compound; symmetry; case; experiment; method; average volume per atom [Å³ per atom]
As4 Li4 Ni1 Pd1; C2/m; +0.5% equibiaxial strain in (001); -; PBEsol; 17.2
rhombohedral CsGeCl3; -; -; -; WC; 29.0
beta-SbO2; -; +1.6% [001] uniaxial strain; unstrained SbO2 (C2/c): volume 12.66 Å³/atom (diffraction); PBEsol+D3(BJ); 12.6
Bi1 Fe2 O6 Sc1; R3; at a pressure of 3 GPa; -; PBE; 11.6
Na6PBi; P-6m2; -; -; PBE; 27.6
In3AlP4; Cm; -2.4% uniaxial strain along [001]; -; r2SCAN; 24.0
B2 N3 Sb1; P-3m1; -; -; rev-vdW-DF2; 12.2
O3 Pb1 Ti1; Amm2; -; O3 Pb1 Ti1 (P4mm): volume 12.63 Å³/atom (diffraction); MACE-MPA-0 (machine-learned potential); 13.1